Calculated properties

As measured, BaTiO3 (Pm-3m) at ambient pressure has a volume of 12.86 Å³/atom (diffraction). We ran LDA on cubic barium titanate (at 4 GPa, started as Imma) and found that its mean atomic volume is 12 Å^3/atom.

We ran PBE on YRe₂SiC [Cmcm, No. 63] (+1% biaxial strain in the (001) plane) and found that its N(E) within ~0.2 eV of EF is 0.458 states/eV per atom, its E(ε) − E(0) is 2.550 meV atom⁻¹ and its mean in-plane normal stress in the tension-positive convention is 2.967 GPa.

When Ga₆PAs₅ [P3m1, No. 156] (-1.2% biaxial strain in the (10-10) plane) is calculated with PET-OMAD-S+D3(BJ) (machine-learned potential), the E(ε) − E(0) is 2.840 meV atom⁻¹ and the mean in-plane normal stress in the tension-positive convention is -1.794 GPa.

We ran r2SCAN+rVV10 on Re2O4Cl5 [P1] and found that its magnetic moment per atom is 0.1 μ_B/atom.

As measured, unstrained MnFeCoNi (fcc, Fm-3m) has a saturation moment per atom of 0.19 μB (as-cast, not at 0 K). We ran LDA on MnFeCoNi [Pmm2, No. 25] (+1.6% biaxial strain in the (001) plane) (remark: doubtful: the cells may be in different spin or electronic states, so their differences needn't come from the stated change) and found that its magnetic moment per atom is 0.5 μ_B/atom.

As measured, HfSiO4 (amorphous) has a band gap of 6.0 eV. When HfSiO4 [P2] is calculated with HSE06, the computed bandgap is 6.4 eV.

When RuCoNiSi₆ [P3m1, No. 156] (at 20 GPa) is calculated with PBE, the N(E) within ~0.2 eV of EF is 0.306 states/eV per atom.

We ran PBE on Ir₁₁Ni [P6̄m2, No. 187] and found that its ΔEf is 0.1 eV/atom.

When Ti₇NiSi₈ [Cm, No. 8] (-4.5% biaxial strain in the (001) plane) is calculated with PBE, the computed bandgap is 0.0 eV.

When ordered Al₀.₅Ga₁.₅O₃ [R3, No. 146] (+3% biaxial strain in the (0001) plane, other dimensions held) is calculated with r2SCAN+D3(BJ), the orientationally averaged effective hole mass (harmonic average) is 1.677 m_0.

When neodymium oxytelluride (Nd₂O₂Te) [P3̄m1, No. 164] is calculated with r2SCAN+D3(BJ), the magnetic moment per atom is 1.2 μ_B/atom.

We ran PBE on SnZrReSe6 [P3m1] (remark: doubtful: it includes the strain energy of another functional's geometry) and found that its ΔEf is -0.5 eV/atom.

When Pb₂SnTiO₆ [P4mm, No. 99] is calculated with LDA, the mean atomic volume is 13 Å^3/atom.

We ran PBE on LaLuAl₂O₆ [R32, No. 155] and found that its mean atomic volume is 11 Å^3/atom.

When CSi₃ [P3m1, No. 156] is calculated with PBE, the mean atomic volume is 15 Å^3/atom.

When Ga₂NP [P6̄m2, No. 187] (on the lattice of Al2NP) is calculated with r2SCAN+rVV10, the computed bandgap is 0.0 eV.